First-principles data

r²SCAN gives Mg₂Si₂As₃P in C2, No. 5 an energy of formation of -0.4 eV per atom.

HSE predicts that Ag₂ZnGeTe₄ in I4̄, No. 82 has a calculated band gap of 0.9 eV.

r²SCAN gives Hf₂ZrO in Cc, No. 9 a phonon-limited resistivity at 300 K along the best direction in r2SCAN of 33.13 μΩ cm.

r2SCAN+rVV10 gives a (131)-oriented Mg₃Bi₂Te surface in C2/m, No. 12 a work function of 4.3 eV.

r2SCAN+U predicts that Ba₄MnTiO₈ in Cmmm, No. 65 has a shear modulus of 57 GPa and a Young's modulus of 147 GPa.

r²SCAN gives In₄SbS₈ in F4̄3m, No. 216 a root-mean-square Fermi velocity of 5.63 10⁵ m/s.

HSE gives GeS in Cmcm, No. 63 a calculated band gap of 0.8 eV. As measured, GeS (orthorhombic layered alpha-GeS, Pnma) has a band gap of 1.69 eV (0 K, optical absorption).

r²SCAN predicts that MgTeO₄ in Pbcn, No. 60 has a lattice thermal conductivity in its best direction at 300 K by the Boltzmann equation in r2SCAN of 10.30 W/(m K).

r²SCAN gives a (101̄1)-oriented LiSrVF₆ surface in P3̄1c, No. 163 a surface energy of 0.6 J/m².

G0W0@r2SCAN gives HfNb2C3 in P-3m1 a lifetime of electrons at 2 eV by G0W0 of 7.8 fs, an inelastic mean free path of electrons at 2 eV by G0W0 of 3.8 nm, an inelastic mean free path of electrons at 5 eV by G0W0 of 1.6 nm, a lifetime of holes at 2 eV by G0W0 of 12.9 fs and an inelastic mean free path of holes at 2 eV by G0W0 of 9.7 nm.

r²SCAN predicts that Rb4Hf5O12 in P-3m1 has a shear modulus of 64 GPa and a Young's modulus of 168 GPa.

r²SCAN gives CsH₂PO₃ in P2₁/c, No. 14 a shear modulus of 7 GPa and a Young's modulus of 18 GPa.

r²SCAN gives the (2-1-13) surface of Pb2ZrTiO6 in R3 a surface energy of 1.0 J/m².

the bands' velocities (r2SCAN, with PBEsol's spin-orbit correction) predicts that NaCuSn₂ in Cmcm, No. 63 has a plasma energy in r2SCAN, with any correction for spin-orbit coupling of 4.75 eV.

r2SCAN+rVV10 predicts that PbLa₂O₂ in I4/mmm, No. 139 has a width of the clear window above the lowest plasmon of 0.60 eV, a width of the hyperbolic range of photon energy of 1.64 eV, a chroma C* of 30, a lightness L* of 48, a redness a* of 21 and a yellowness b* of -22.

HSE predicts that Cs₄P₂Se₉ in C2/c, No. 15 (remark: relaxed again to a volume 9% larger than its try's) has a highest vibration at Γ, without the longitudinal shift, in HSE06 of 492 cm⁻¹, a strength of the strongest infrared line in HSE06 of 496 km/mol per formula unit, a strength per volume of all the infrared lines in HSE06 of 3.11 km/mol per Å³ and a share of the strongest infrared line in the strength of all, in HSE06 of 28 %.

HSE predicts that LuSe2 in C2/m (temperature: 300) has a lattice thermal conductivity along c at 300 K by the Boltzmann equation in HSE06 of 4.70 W/(m K).

r²SCAN predicts that Y4Pd3Ga16 in P4/mmm has a lowest optical vibration at Γ of 60 cm⁻¹ and a highest vibration at Γ, without the longitudinal shift of 236 cm⁻¹.

r²SCAN predicts that Sm₅Pt₂Te₂ in Cmce, No. 64 has an energy of formation of -1.4 eV per atom.

r²SCAN gives Ga₃AlN₄ in Cm, No. 8 a density of 5.45 g/cm³, an energy above competing phases of 4 meV/atom and a cohesive energy of 4.80 eV/atom.

r²SCAN predicts that a (100)-oriented B1 LaBi surface has a work function of 3.8 eV.

HSE gives La₃YO₆ in Ia3̄, No. 206 a calculated least direct gap of 4.80 eV, a calculated band gap with spin-orbit coupling of 4.54 eV, a density of 5.74 g/cm³ and an energy above competing phases of 21 meV/atom.

Boltzmann equation in r2SCAN+rVV10 gives Al2BiSb in P-4m2 a share of the lattice thermal conductivity that is tunnelling between modes at 300 K by the Boltzmann equation in r2SCAN of 0.00 %, a ratio of the best direction's lattice thermal conductivity to the worst's at 300 K by the Boltzmann equation in r2SCAN of 1.29, a lattice thermal conductivity in its worst direction at 300 K by the Boltzmann equation in r2SCAN of 20.34 W/(m K), a mean width of the phonons, as a share of their frequency, at 300 K by the Boltzmann equation in r2SCAN of 0.30 % and a mean lattice thermal conductivity in r2SCAN with dispersion forces at 300 K of 24.3 W/(m K).

r2SCAN+rVV10 gives RbCrSnS₄ in Pm, No. 6 a bulk modulus of 40 GPa.